Calculated properties

compound; symmetry; case; expt.; theory; V/N [Å³ per atom]
Sc4PO4Cl; C2/m, No. 12; -; -; DFT (LDA); 15.4
Li2NiZrO4; C2/m; -2.4% uniaxial strain along [010]; -; MACE-MPA-0 (machine-learned potential); 10.2
Cd4SSe2Te; Cm, No. 8; uniaxial strain ε = -2% along [010]; -; Stillinger-Weber (force field); 28.1
molybdenite (molybdenum(IV) sulfide); P63/mmc, No. 194; at 1 GPa; MoS2 (P63/mmc) at ambient pressure: volume = 17.86 Å³/atom (diffraction); DFT (LDA); 16.6
Cr2Se3O9; P63/m, No. 176; -; -; PBE+U; 15.2
ZrTi3Si8; Amm2, No. 38; uniaxial strain ε = +1.6% along [010]; -; PET-MAD-S 1.6 (machine-learned potential); 14.9
SrMg; Pm-3m, No. 221; -; -; DFT (LDA); 33.5
TiW; P4/mmm, No. 123; -; -; DFT-PBE; 16.5
HfTiB2; Pmc21, No. 26; -1.5% (001) biaxial strain; -; PET-OMat-S (machine-learned potential); 11.6
monoclinic cobalt monogermanide; -; +2.4% (001) biaxial strain; -; DFT-PBEsol; 13.3
La3LuO6; R-3, No. 148; -; -; DFT-PBE; 17.3
scandium(III) oxide; R-3c, No. 167; at 2 GPa; Sc2O3 (Ia-3) at ambient pressure: volume = 11.80 Å³/atom (diffraction); SevenNet-l3i5 (machine-learned potential); 11.8